## FeSeS (space group Pmn21, no. 31), (1 0 0) surface plane, slab thickness = 6.9 Å
DFT (PBEsol) results
remark: doubtful
work function: 5.00 eV

## rock salt LuBi
revPBE+D3(BJ) results
calculated band gap: 0.00 eV
measured: band gap = 0 eV (metallic, no gap)